DFT results

According to r²SCAN, Ga₂BN₂As in Imm2 has a bulk modulus of 166 GPa. According to HSE, the point defect Pt_Cu in CuPS₃ in P4₂/mnm (doped with 25% platinum) has a net spin moment of the cell of 1 μB and a largest spin moment on one atom of 0.409 μB. According to HSE, a (110) film of MoIr (about 10 Å thick ({100} on the underlying cubic axes), with Cu for the outermost Ir) has a density of states within about 0.2 eV of the Fermi level of 0.608 states/eV per atom. At the GGA-PBEsol level, the (110) Nb₅Ir₄Pd surface in P4/mmm (6.0 Å thick film) shows a density of states within about 0.2 eV of the Fermi level of 1.007 states/eV per atom. According to GGA-PBEsol, the neutral point defect V_Ga in Mo₆PtGa in Pm3̄ (supercell of 32 atoms) has a density of states within about 0.4 eV of the Fermi level of 0.794 states/eV per atom. According to GGA-PBEsol, the point defect Zn_Pd (site 1 of 4) in YNb₂Pd₉ in I4/mmm (substitution level 1/18) has a density of states within about 0.4 eV of the Fermi level of 0.451 states/eV per atom. When Sr2CdAs2 (Cmc21) is measured, the volume is 28.52 Å³/atom (150 K, diffraction). According to r²SCAN, Sr₂CdAs₂ in Cmc2₁ has a volume of 29.0 Å³ per atom. At the SOGGA level, the (001) BaNi₃Ga₂ surface in P1̄ (13.9 Å thick film) shows a calculated band gap of 0.00 eV.